Simulation summary

HSE06@PBE predicts that Al4Se3S (#156) (-1.5% (0001) biaxial strain) has a calculated VBM–CBM gap of 2.05 eV.
SevenNet-l3i5 (machine-learned potential) gives TaNbCN (#44) an average volume per atom of 11.4 A^3/atom.
GFN1-xTB (tight binding) predicts that TlTi5Se8 (#12) (at a pressure of 2 GPa) (remark: doubtful: it relaxed to a cell whose proportions differ from the given one's by over 8%) has a N(E) within ~0.4 eV of EF of 1.659 states/eV per atom.
DFT-PBEsol gives AgAlO2 (silver aluminium oxide) (#166) an a-axis length of 2.859 angstrom, a lattice constant c of 17.59 angstrom, a ρ_calc of 6.676 g cm⁻³ and a nearest-neighbor distance averaged over all atoms of 2.079 angstrom. Experiment gives it a = 2.89, c = 18.27 Å (3-layer polytype, powder).
vdW-DF-C09 predicts that TiO2 (titanium(IV) oxide) (#152) (-1% (0001) biaxial strain) has a calculated VBM–CBM gap of 3.44 eV. In the lab, unstrained TiO2 (anatase, I41/amd) shows a band gap of 3.18 eV.
DFT-r2SCAN predicts that MgZnSn4O10 (#38) (-2% (001) biaxial strain) has a longest Zn–neighbour distance in the first coordination sphere of 2.290 angstrom and a relative change in the (001) interplanar spacing of 1.565 %.
WC gives β-Ge3N4 (P63/m) (started as P63) (remark: doubtful: it includes the strain energy of another functional's geometry) a heat of formation of -0.15 eV/atom. As measured, Ge3N4 (phase not stated) has a formation enthalpy of -61.9 kJ/mol (298 K).
rev-vdW-DF2 predicts that Ge5O6 (#14) has a heat of formation of -1.48 eV/atom.
MACE-MPA-0 (machine-learned potential) gives CsKCdSe2 (#115) an average volume per atom of 37.8 A^3/atom.
DFT-PBE predicts that Ba2Ti2N3F3 (Cm) has a heat of formation of -2.10 eV/atom.
rVV10 predicts that GeSnBr4 (#129) has a hole conductivity effective mass (directional harmonic mean) of 0.377 mₑ.
DFT (LDA) predicts that ZrNb3O8 (#65) has a frequency of the lowest Γ-point optical mode (negative values denote imaginary frequencies) of -84.10 cm-1.
DFT-r2SCAN predicts that a sheet of VCrCl6 (+3% biaxial strain in its plane) has an E_vac − EF of 6.36 eV.
Stillinger-Weber (force field) gives HgZnTe2 (#156) (remark: without LO-TO splitting) a highest-frequency Γ mode without LO–TO splitting of 266 cm-1.
PBE+SOC predicts that a 2D slab of CdGeCl6 has an ionization energy of 7.46 eV.
DFT-r2SCAN predicts that half-Heusler ErNiSb (F-43m) (-2.25% biaxial strain in the (001) plane, other dimensions held) has an average Fermi velocity of 1.182 10⁵ m/s and a maximum local spin moment of 2.895 μ_B.
DFT-PBEsol gives Mo4FeS8 (#216) (constrained to the V4FeS8 lattice) a net spin moment of 0.22 μB per atom.
DFT-PBE predicts that ScIn2AlO6 (Cm) has a heat of formation of -2.32 eV/atom.
DFT-PBEsol predicts that Mg3CdZn2O6 (#8) (-2% (001) biaxial strain) (remark: doubtful) has a hole conductivity effective mass (directional harmonic mean) of 0.977 mₑ.
PET-MAD-S 1.6 (machine-learned potential) predicts that InScN2 (#122) has an average volume per atom of 15.1 A^3/atom.
DFT-PBE predicts that Li6NBr3 (#87) (under uniaxial strain of -4.5% in the [100] direction, other dimensions fixed) (remark: doubtful) has a hole conductivity effective mass (directional harmonic mean) of 2.193 mₑ.
DFT-PBEsol gives In2Ga2AlAs5 (#160) (+1% axial strain in the [11-20] direction) an average volume per atom of 25.0 A^3/atom.
MACE-MPA-0 (machine-learned potential) gives Pb2AlNbO6 (#123) a c44 of 98.33 GPa, a Poisson's ratio (Hill) of 0.268, a longitudinal wave velocity of the polycrystalline aggregate of 5.935 km/s, a S-wave velocity of the polycrystalline material of 3.342 km/s and a Debye temperature derived from elastic moduli of 473.1 K.
DFT-PBEsol predicts that VSe (vanadium(II) selenide) (#63) has a maximum local spin moment of 2.001 μ_B.
DFT-PBE predicts that L12 NbZn3 (#221) has a N(E) within ~0.2 eV of EF of 0.360 states/eV per atom and an average Fermi velocity of 5.331 10⁵ m/s.
DFT-PBEsol predicts that BaFe2Se4 (#182) has a heat of formation of -0.64 eV/atom.
DFT-HSE06 gives a sheet of Sn3MgO4 (-0.75% biaxial strain in its plane) a calculated VBM–CBM gap of 3.52 eV.
PET-OMat-S (machine-learned potential) predicts that Ta4Nb2N3 (#8) (+1% (001) biaxial strain) has an average volume per atom of 13.7 A^3/atom.
DFT-PBE predicts that Fe13Co3 (#123) (+1.5% (001) biaxial strain) has a N(E) within ~0.4 eV of EF of 0.659 states/eV per atom, a spin polarization near the Fermi level of -9.67 %, a maximum local spin moment of 2.632 μ_B, a strain-induced change in total energy of 3.635 meV atom⁻¹ and a mean biaxial stress (tension positive) of 3.653 GPa.
SCAN predicts that HfGeTi2O8 (#25) (-2% (001) biaxial strain) has a hole conductivity effective mass (directional harmonic mean) of 2.273 mₑ.
DFT-PBE predicts that Ba2TiPbO6 (Amm2) (-1.5% biaxial strain in the (001) plane) has a strain-induced change in total energy of 5.324 meV atom⁻¹ and a mean biaxial stress (tension positive) of -3.603 GPa.
DFT-r2SCAN predicts that Zn3InAlO6 (R3m) (-1.2% uniaxial strain along [1-100]) has a calculated lowest direct bandgap of 1.830 eV.